Computed values

Zr3N in R-3c was studied in MACE-MPA-0 (machine-learned potential), where its Hill shear modulus equals 55.64 GPa, its VRH Young's modulus equals 146.7 GPa, its elastic constant C11 equals 205.0 GPa, its elastic constant C12 equals 102.5 GPa, its elastic constant C13 equals 91.72 GPa and its elastic constant C33 equals 231.3 GPa.
Within SevenNet-0 (machine-learned potential), MgFe3C in Pm-3m is found to have a Hill shear modulus of 69.62 GPa, a VRH Young's modulus of 184.2 GPa, an elastic constant C11 of 333.7 GPa, an elastic constant C12 of 92.54 GPa, an elastic constant C44 of 47.38 GPa and a Poisson's ratio νH in the Hill approximation of 0.323.
ordered Sn0.25Ge0.5Si0.25TeS in P2 was studied in MACE-MPA-0+D3(BJ) (machine-learned potential), where its Hill shear modulus equals 13.48 GPa, its VRH Young's modulus equals 34.90 GPa, its highest Γ-point phonon frequency of the simulation cell equals 448.2 cm^-1, its ΔE_mix vs. P-4 SnGe2SiTe8 and P-4 SnGe2SiS8 equals 20.42 meV per atom, its Poisson's ratio νH in the Hill approximation equals 0.295 and its polycrystalline P-wave velocity equals 3.196 km/s.
Within EAM (force field), WPt4Cu3 in I4/mmm is found to have a Hill shear modulus of 54.71 GPa, a VRH Young's modulus of 150.8 GPa, an elastic constant C11 of 237.5 GPa, an elastic constant C12 of 188.6 GPa, an elastic constant C13 of 188.8 GPa and an elastic constant C33 of 243.6 GPa.
Au5Ga2Pb2 in C2/m was studied in PET-MAD-S 1.6 (machine-learned potential), where its Hill shear modulus equals 13.40 GPa, its VRH Young's modulus equals 37.84 GPa, its highest Γ-point phonon frequency of the simulation cell equals 179.9 cm^-1, its Poisson's ratio νH in the Hill approximation equals 0.412, its polycrystalline P-wave velocity equals 2.604 km/s and its speed of sound (shear waves, polycrystal) equals 1.007 km/s.
Within PBEsol, ZnSnPSb in Cc is found to have a Hill shear modulus of 31.35 GPa, a VRH Young's modulus of 79.70 GPa, a Poisson's ratio νH in the Hill approximation of 0.271, a polycrystalline P-wave velocity of 4.328 km/s and a speed of sound (shear waves, polycrystal) of 2.425 km/s.
Within SevenNet-l3i5 (machine-learned potential), VPd2Zn in P4/mmm is found to have a Hill shear modulus of 39.00 GPa, a VRH Young's modulus of 105.8 GPa, an elastic constant C11 of 228.0 GPa, an elastic constant C12 of 89.83 GPa, an elastic constant C13 of 93.62 GPa and an elastic constant C33 of 131.9 GPa.
Within MACE-MPA-0 (machine-learned potential), MgRuO4 in P2/c is found to have a Hill shear modulus of 48.69 GPa, a VRH Young's modulus of 127.9 GPa, a Poisson's ratio νH in the Hill approximation of 0.313, a polycrystalline P-wave velocity of 6.173 km/s, a speed of sound (shear waves, polycrystal) of 3.220 km/s and a θD from the mean sound velocity of 480.0 K.
Within PET-MAD-S 1.6+D3(BJ) (machine-learned potential), Ge2Si7C in Imm2 is found to have a Hill shear modulus of 63.54 GPa, a VRH Young's modulus of 157.0 GPa, a Poisson's ratio νH in the Hill approximation of 0.235 and an empirical Vickers hardness estimate of 9.595 GPa.
Within PET-OMat-S (machine-learned potential), V5W4Cr in P4/mmm is found to have a Hill shear modulus of 50.48 GPa, a VRH Young's modulus of 141.1 GPa, an elastic constant C11 of 347.1 GPa, an elastic constant C12 of 171.2 GPa, an elastic constant C13 of 171.1 GPa and an elastic constant C33 of 347.8 GPa.
ordered InGaS1.5Se1.5 in C2 was studied in PET-OMAD-S (machine-learned potential), where its Hill shear modulus equals 19.67 GPa, its VRH Young's modulus equals 54.11 GPa, its Poisson's ratio νH in the Hill approximation equals 0.376, its polycrystalline P-wave velocity equals 4.283 km/s, its speed of sound (shear waves, polycrystal) equals 1.911 km/s and its θD from the mean sound velocity equals 230.3 K.
Nb2Au in Fmmm was studied in PET-OMat-S (machine-learned potential), where its Hill shear modulus equals 46.06 GPa, its VRH Young's modulus equals 126.3 GPa, its Poisson's ratio νH in the Hill approximation equals 0.371, its polycrystalline P-wave velocity equals 4.359 km/s, its speed of sound (shear waves, polycrystal) equals 1.975 km/s and its θD from the mean sound velocity equals 253.2 K.
In the lab, HfO2 (P21/c) shows a shear modulus of 109.2 GPa (powder, sonic resonance at room temperature). In the lab, HfO2 (monoclinic, P21/c) shows a Young's modulus of 240 GPa (298 K). Within HSE06, rutile HfO2 in P42/mnm is found to have a Hill shear modulus of 109.8 GPa, a VRH Young's modulus of 283.5 GPa, an elastic constant C11 of 284.0 GPa, an elastic constant C12 of 196.7 GPa, an elastic constant C13 of 153.0 GPa and an elastic constant C44 of 110.3 GPa.
MgY3Ir2 in P4/mmm was studied in PET-MAD-S 1.6 (machine-learned potential), where its Hill shear modulus equals 33.78 GPa, its VRH Young's modulus equals 86.80 GPa, its elastic constant C11 equals 124.9 GPa, its elastic constant C12 equals 63.24 GPa, its elastic constant C13 equals 48.64 GPa and its elastic constant C33 equals 70.00 GPa.
InAl4N2P3 in R3m was studied in SevenNet-l3i5 (machine-learned potential), where its Hill shear modulus equals 26.86 GPa, its VRH Young's modulus equals 73.13 GPa, its elastic constant C11 equals 123.9 GPa, its elastic constant C12 equals 86.79 GPa, its elastic constant C13 equals 49.88 GPa and its elastic constant C33 equals 170.3 GPa.
TaVMo in Imma was studied in PET-OMAD-S (machine-learned potential), where its Hill shear modulus equals 64.24 GPa, its VRH Young's modulus equals 174.8 GPa, its highest Γ-point phonon frequency of the simulation cell equals 402.1 cm^-1, its ΔE_mix vs. Fd-3m TaV2 and Fd-3m TaMo2 equals -60.64 meV per atom, its Poisson's ratio νH in the Hill approximation equals 0.361 and its polycrystalline P-wave velocity equals 5.032 km/s.
HgZn2S2Te in Imm2 was studied in PET-MAD-S 1.6 (machine-learned potential), where its Hill shear modulus equals 23.44 GPa, its VRH Young's modulus equals 61.96 GPa, its Poisson's ratio νH in the Hill approximation equals 0.321, its polycrystalline P-wave velocity equals 3.858 km/s, its speed of sound (shear waves, polycrystal) equals 1.979 km/s and its θD from the mean sound velocity equals 228.2 K.
Within PBEsol, ordered Cs0.25K0.75NaSe0.5Te0.5 in I4mm is found to have a Hill shear modulus of 10.04 GPa, a VRH Young's modulus of 25.69 GPa, a highest Γ-point phonon frequency of the simulation cell of 210.8 cm^-1, a ΔE_mix vs. P4mm K2Na2SeTe and P4mm Cs2Na2SeTe of 5.378 meV per atom, a Poisson's ratio νH in the Hill approximation of 0.280 and a polycrystalline P-wave velocity of 3.189 km/s.
Ba2MgB2S6 in C2/m was studied in PBEsol, where its Hill shear modulus equals 16.83 GPa, its VRH Young's modulus equals 44.92 GPa, its Poisson's ratio νH in the Hill approximation equals 0.335, its polycrystalline P-wave velocity equals 4.370 km/s and its speed of sound (shear waves, polycrystal) equals 2.177 km/s.
Hf4Ti2Al3C3 in C2/c was studied in PET-OMAD-S (machine-learned potential), where its Hill shear modulus equals 88.57 GPa, its VRH Young's modulus equals 215.6 GPa and its Poisson's ratio νH in the Hill approximation equals 0.217.
Ni4ZnAl in C2/m was studied in PET-OMat-S (machine-learned potential), where its Hill shear modulus equals 60.70 GPa, its VRH Young's modulus equals 162.4 GPa, its Poisson's ratio νH in the Hill approximation equals 0.338, its polycrystalline P-wave velocity equals 5.629 km/s, its speed of sound (shear waves, polycrystal) equals 2.788 km/s and its θD from the mean sound velocity equals 411.6 K.
Within PET-MAD-S 1.6 (machine-learned potential), NbZrTi2As2 in Cmcm is found to have a Hill shear modulus of 61.47 GPa, a VRH Young's modulus of 159.3 GPa, a highest Γ-point phonon frequency of the simulation cell of 349.7 cm^-1, a Poisson's ratio νH in the Hill approximation of 0.296, a polycrystalline P-wave velocity of 5.510 km/s and a speed of sound (shear waves, polycrystal) of 2.966 km/s.
Mn8Si in I4/mmm was studied in SevenNet-l3i5 (machine-learned potential), where its Hill shear modulus equals 70.35 GPa, its VRH Young's modulus equals 189.2 GPa, its elastic constant C11 equals 344.5 GPa, its elastic constant C12 equals 82.87 GPa, its elastic constant C13 equals 185.9 GPa and its elastic constant C33 equals 230.8 GPa.
SiGe4C3 in I-42m was studied in r2SCAN, where its Hill shear modulus equals 117.4 GPa, its VRH Young's modulus equals 277.4 GPa, its elastic constant C11 equals 262.4 GPa, its elastic constant C12 equals 85.00 GPa, its elastic constant C13 equals 88.36 GPa and its elastic constant C33 equals 256.5 GPa.
Within PET-OMAD-S (machine-learned potential), Ga3Al2BAs6 in Cm is found to have a Hill shear modulus of 40.29 GPa, a VRH Young's modulus of 101.8 GPa, a Poisson's ratio νH in the Hill approximation of 0.263, an empirical Vickers hardness estimate of 6.083 GPa, a polycrystalline P-wave velocity of 5.142 km/s and a speed of sound (shear waves, polycrystal) of 2.917 km/s.
Within MACE-MPA-0 (machine-learned potential), Sr3In4Ga2 in C2/m is found to have a Hill shear modulus of 19.73 GPa, a VRH Young's modulus of 49.01 GPa, a Poisson's ratio νH in the Hill approximation of 0.242, a polycrystalline P-wave velocity of 3.267 km/s, a speed of sound (shear waves, polycrystal) of 1.907 km/s and a θD from the mean sound velocity of 204.3 K.
Within rev-vdW-DF2, ZrHf2Se6 in P-31m is found to have a Hill shear modulus of 24.77 GPa, a VRH Young's modulus of 59.96 GPa, an elastic constant C11 of 115.2 GPa, an elastic constant C12 of 23.36 GPa, an elastic constant C13 of 8.85 GPa and an elastic constant C33 of 40.65 GPa.
Ba2Pt4InSn in P-3m1 was studied in PBEsol, where its Hill shear modulus equals 26.40 GPa, its VRH Young's modulus equals 69.67 GPa, its elastic constant C11 equals 141.8 GPa, its elastic constant C12 equals 70.52 GPa, its elastic constant C13 equals 26.09 GPa and its elastic constant C33 equals 86.26 GPa.
Within r2SCAN, CsCdAs in P4/nmm is found to have a Hill shear modulus of 13.91 GPa, a VRH Young's modulus of 34.35 GPa, an elastic constant C11 of 53.86 GPa, an elastic constant C12 of 11.08 GPa, an elastic constant C13 of 12.39 GPa and an elastic constant C33 of 25.76 GPa.
CrIr2Rh in I-4m2 was studied in MACE-MPA-0 (machine-learned potential), where its Hill shear modulus equals 187.3 GPa, its VRH Young's modulus equals 466.4 GPa, its elastic constant C11 equals 498.2 GPa, its elastic constant C12 equals 224.9 GPa, its elastic constant C13 equals 194.9 GPa and its elastic constant C33 equals 513.4 GPa.
Within PET-MAD-S 1.6 (machine-learned potential), Ta2Mo9 in P-1 is found to have a Hill shear modulus of 97.26 GPa, a VRH Young's modulus of 246.4 GPa, a Poisson's ratio νH in the Hill approximation of 0.267, a polycrystalline P-wave velocity of 5.162 km/s, a speed of sound (shear waves, polycrystal) of 2.911 km/s and a θD from the mean sound velocity of 381.7 K.
Within MACE-MPA-0 (machine-learned potential), Nb2Ir6AlSi3 in I4mm is found to have a Hill shear modulus of 102.2 GPa, a VRH Young's modulus of 272.9 GPa, a highest Γ-point phonon frequency of the simulation cell of 391.4 cm^-1, a ΔE_mix vs. P4/mmm NbIr3Al2 and P4/mmm NbIr3Si2 of -10.04 meV per atom, a Poisson's ratio νH in the Hill approximation of 0.335 and a polycrystalline P-wave velocity of 5.380 km/s.